Calculated properties

r2SCAN gives LiNb2O4 (Pnnm) a D_calc of 5.44 g/cc, an energy above the lowest-energy combination of other phases of 103 meV/atom, a cohesive energy per atom of 6.27 eV/atom and a DOS at E_F of 0.46 per eV per atom.

PBEsol predicts that trigonal MoAlSi (molybdenum aluminum silicide) (P3₁12, no. 151) has a V/N of 14 Å^3/atom.

r2SCAN predicts that Ta4C3SCl (R3m) has a ΔE_f of -0.9 eV/atom.

r²SCAN+rVV10 gives AlSi4C4N (Pmn21) (no spin) a V/N of 10 Å^3/atom.

strained cells' levels (r²SCAN, without spin-orbit coupling) predicts that orthorhombic SrCuScTe₃ (strontium copper scandium telluride) (Cmcm, no. 63) (temperature: 600, bands: hse06, carriers: electrons, doping: 19) has an electron deformation potential of 1.0 eV.

r2SCAN predicts that Ag2Au (Immm) has a V/N of 17 Å^3/atom.

In the lab, Ba3Si4P6 (P21/m) shows a volume of 23.99 Å³/atom (diffraction). r2SCAN predicts that Ba3Si4P6 (P21/m) has a V/N of 24 Å^3/atom.

HSE06 predicts that triclinic Na₂MgCd₃Al₂Te₈ (P1, no. 1) has a theoretical direct gap E_g^dir of 2.34 eV, a D_calc of 4.41 g/cc and an energy above the lowest-energy combination of other phases of 13 meV/atom.

r2SCAN predicts that monoclinic Ni₂O(SO₄) (C2/m, no. 12) has a bulk modulus K of 78 GPa.

HSE06 predicts that CuAu-ordered GaAlN₂ has a theoretical band gap of 4.2 eV.

Boltzmann equation in PET-MAD, on a structure that the potential relaxed and DFT didn't predicts that Sr2CrVO7F (P21) (temperature: 300) has an orientationally averaged κ_ph at T = 300 K from the BTE with MLIP force constants of 0.91 W m⁻¹ K⁻¹, a κ_L along the highest-κ_L direction (BTE, MLIP, 300 K) of 0.99 W m⁻¹ K⁻¹, a lowest principal lattice thermal conductivity (LTC) at 300 K from a phonon BTE calculation with a machine learning potential (MLP) of 0.85 W m⁻¹ K⁻¹, a ratio of largest to smallest principal lattice thermal conductivity at 300 K from the phonon Boltzmann equation with a machine-learnt potential of 1.17, an average isotopically pure lattice thermal conductivity at 300 K (BTE, machine-learning potential) of 0.91 W m⁻¹ K⁻¹ and a mode-averaged relative phonon linewidth ⟨Γ/ω⟩ (MLFF + BTE, 300 K) of 7.60 %.

r2SCAN predicts that LaRhSi (P213) (spin-orbit: if heavy) has a logarithmic average phonon frequency ω_log in r2SCAN, including any spin-orbit correction of 11.9 meV and an electron–phonon coupling constant times mean square phonon energy (r2SCAN, including any spin–orbit correction) of 106 meV².

r²SCAN's bands fitted to HSE06's (with spin-orbit coupling) predicts that stannite Cu₂ZnSiTe₄ (temperature: 600, bands: hse06, carriers: electrons, doping: 19) has a HSE06+SOC band gap of the bands used of 0.83 eV.

r²SCAN+rVV10 gives a tetragonal Cd₂SbI(211) slab (I4̄2d, no. 122) a surface energy γ of 0.4 J/m².

r2SCAN predicts that hexagonal intermetallic Na₅Ca₃Pd (P6̄2m, no. 189) has a V/N of 35 Å^3/atom.

r2SCAN gives tetragonal BeGe₂Si₃As₂ (P4̄m2, no. 115) a bulk modulus K of 84 GPa.